Calculated properties

Formula	Space group	Case	observed	Functional	Remark	Result
orthorhombic TaW3 intermetallic	Immm	(010)-oriented surface, 6.7 Å film	-	r²SCAN	doubtful	density of states within about 0.2 eV of the Fermi energy 0.861 states/eV per atom
NiAs-type BaO (11-20) surface	-	15.0 Å film	BaO (Fm-3m): ionisation energy = 5 eV (photoemission threshold)	HSEsol	-	E_vac − E_VBM 2.81 eV
Tl2CSe2S	Cc	-	-	mBEEF	doubtful: it includes the strain energy of another functional's geometry	formation energy referenced to the C2/c phases of Tl2CS3 and Tl2CSe3 -4.448 meV atom⁻¹
monoclinic Ba8Pt3Pd2 intermetallic	C2/m	-	-	GGA-PBEsol	-	formation enthalpy -0.53 eV atom⁻¹
monoclinic ordered In2BiSe0.5S3.5	Cm	-	-	DFT-LDA	-	theoretical band gap E_g 0.00 eV
Pt5Ni4 intermetallic	-	(001)-oriented film, about 8 Å thick ({210} on the underlying cubic axes)	-	r²SCAN	-	net magnetic moment μ 0.57 μB per atom
TaNi2Si2	Fmmm	-	-	r²SCAN	-	theoretical band gap E_g 0.00 eV
orthorhombic CuCoSnS4 (copper cobalt tin sulfide)	Imma	-	-	DD-r2SCANH	-	theoretical largest E_g near the Fermi energy 1.118 eV; theoretical occupied-unoccupied gap 1.118 eV
triclinic ScBiS2 (scandium bismuth sulfide)	P1	neutral S monovacancy (V_S) (site 2 of 4), 32-atom cell, from the pure elements	-	r²SCAN	doubtful: a reported test of magnetic order or of stability may not show what is said of it	defect formation enthalpy ΔH_f 2.41 eV
monoclinic NaZr2VF11 (sodium zirconium vanadium fluoride)	C2/m	Cl substitutional on F (Cl_F) (site 4 of 5), 1 in 22	-	LC-ωPBE	-	theoretical occupied-unoccupied gap 8.800 eV; cell spin magnetic moment 6 μB; largest local spin magnetic moment μ_spin 2.448 μB
ZnSiO3 ilmenite	-	W substitutional on Si (W_Si), 1 in 8	-	BLYP	-	cell spin magnetic moment 1.999 μB; largest local spin magnetic moment μ_spin 1.446 μB
orthorhombic Ga3NAsSb	Imm2	-	-	HISS	-	density of states within about 0.2 eV of the Fermi energy 0.147 states/eV per atom
monoclinic TaW4Mo intermetallic	P21/m	-	-	HSE03	-	density of states within about 0.4 eV of the Fermi energy 0.337 states/eV per atom
CuInTe2	I-42d	Sb substituting for In, 1 in 8	undoped CuInTe2 (I-42d): band gap = 1.0 eV	HSE	-	theoretical largest E_g near the Fermi energy 0.551 eV; theoretical occupied-unoccupied gap 0.551 eV
tetragonal ordered Hf4.5Ti0.5In	P4/mmm	Ta substitutional on Hf (Ta_Hf) (site 2 of 4), 1 in 18	-	GGA-PBEsol	-	substitution energy 0.52 eV
CoAg2Al2	R3m	Ni substituting for Co, 1 in 7	-	GGA-PBEsol	-	substitution energy -0.50 eV
pilsenite (Bi4Te3)	R-3m	Mg substituting for Bi (3-fold site), 1 in 16	-	r²SCAN	-	unit-cell parameter a 4.454 Å; c-axis length 42.66 Å; doped-site bond distance d_avg, averaged over the 3 nearest neighbours 3.071 Å; ΔV_atom/V_atom -2.910 %
RhNi3Al4	P4/mmm	(110) surface, 10.2 Å film	-	r²SCAN	-	mean NN distance 2.455 Å; z_max − z_min of the slab's atomic positions 8.417 Å; shortest interatomic contact 2.384 Å
orthorhombic YIrZn intermetallic	Cmcm	(100)-oriented surface, 4.1 Å film	-	HSE	-	density of states within about 0.2 eV of the Fermi energy 0.336 states/eV per atom
orthorhombic NaC (sodium carbide)	Immm	(010)-oriented surface, 16.2 Å film	-	r2SCAN+D3(BJ)	-	electron affinity (EA) 2.04 eV
orthorhombic GeSeTe	I212121	-	-	revTPSS	-	energy at which optical absorption first reaches 10 per micrometre 1.570 eV; reflectance (589 nm) 39.52 %; refractive index at 589 nm 3.403; optical constant k at λ = 589 nm 1.767; refractive index at 193 nm 1.460; optical constant k at λ = 193 nm 2.075
Pb3SSeTe	C2/m	(100) surface, 13.0 Å film	-	r2SCAN+rVV10	-	electron affinity (EA) 3.68 eV
tetragonal Ru2NiAl2 intermetallic	I4mm	(110)-oriented surface, 6.2 Å film	-	GGA-PBEsol	-	density of states within about 0.2 eV of the Fermi energy 1.148 states/eV per atom
monoclinic CuMoO4 (copper molybdenum oxide)	C2/c	-	-	r²SCAN	-	net magnetic moment μ 0.17 μB per atom
trigonal Cr4TiSe8 (chromium titanium selenide)	P-3m1	Te substitutional on Se (Te_Se) (4-fold site), 1 in 16	-	HSE	-	density of states within about 0.4 eV of the Fermi energy 0.115 states/eV per atom; spin polarization near the Fermi level 66.20 %; cell spin magnetic moment 24.01 μB; largest local spin magnetic moment μ_spin 3.252 μB
tetragonal IrPtGe4 (iridium platinum germanide)	I41/amd	(110)-oriented surface, 4.2 Å film	-	GGA-PBEsol	-	E_vac − E_F 4.59 eV
rhombohedral CaBi2S4 (calcium bismuth sulfide)	R-3m	-	-	rVV10	without LO-TO splitting	top zone-centre optical mode 264 cm-1
ZrS2I2	-	Te substitutional on S (Te_S) (site 2 of 2) in a sheet, 1 in 12	-	r²SCAN	-	E_vac − E_VBM 6.13 eV
trigonal ordered Mg0.5Cd0.125Zn0.375O	P3m1	-	-	r2SCAN+rVV10	-	theoretical largest E_g near the Fermi energy 1.159 eV; theoretical occupied-unoccupied gap 1.159 eV
Ti12CO3N2	Cmm2	-	-	r²SCAN	-	atomic volume 12.4 Å^3/atom
monoclinic YAgSe2 (yttrium silver selenide)	P2/m	-	-	WC	doubtful	electron effective mass 0.51 mₑ
rhombohedral Au2Cu3 intermetallic	R-3m	-	-	r²SCAN	-	formation enthalpy 0.05 eV atom⁻¹